Simulation summary

Ti2Ru4NiAl3 (P4mm); HSE06 (remark: doubtful: it includes the strain energy of another functional's geometry); ΔHf: -0.91 eV/atom
InGa5Te3Se3 (Cm), +2% uniaxial strain parallel to [010]; r2SCAN+D3(BJ); lowest zone-centre optic mode frequency (negative when imaginary): 42.43 cm-1
ZrTaN (P4/nmm); r²SCAN; a: 3.339 Å; c: 7.779 Å; volumetric mass density: 10.96 g/cm³; average nearest-neighbour interatomic distance: 2.149 Å
TiNbSnC (P63mc); HSE06; calculated VBM–CBM gap: 0.00 eV
Al3NPAs (P3m1); r²SCAN; mean atomic volume: 17.6 Å^3/atom
Ti2Se (P63/mmc); optB88-vdW (remark: without LO-TO splitting); highest phonon wavenumber at q = 0 (without LO–TO splitting): 339 cm-1
AuAlTe2 (I-42d); HSE06; mean atomic volume: 30.0 Å^3/atom
CdLa3O (Pm-3m); SevenNet-l3i5 (machine-learned potential); lowest zone-centre optic mode frequency (negative when imaginary): 36.85 cm-1
VRh4 (I4/m); r²SCAN; volumetric mass density: 11.34 g/cm³; average nearest-neighbour interatomic distance: 2.639 Å; a: 5.951 Å; c: 3.824 Å; mean V-site bond distance (CN = 12): 2.671 Å
ordered Mg0.25Cd0.75S (P3m1); r²SCAN; mean atomic volume: 24.7 Å^3/atom
magnesium telluride (MgTe) (R-3m); DD-r2SCANH; calculated direct band gap: 3.619 eV [measured: MgTe (F-43m): band gap = 3.5 eV (quoted in the Experimental column of Table 1)]
Y6PO12 (R-3); SevenNet-l3i5 (machine-learned potential); Hill shear modulus: 58.16 GPa; Young's modulus (Voigt–Reuss–Hill average): 152.9 GPa; elastic stiffness c11: 209.7 GPa; elastic stiffness c12: 107.9 GPa; elastic stiffness c13: 92.60 GPa; elastic stiffness c33: 234.5 GPa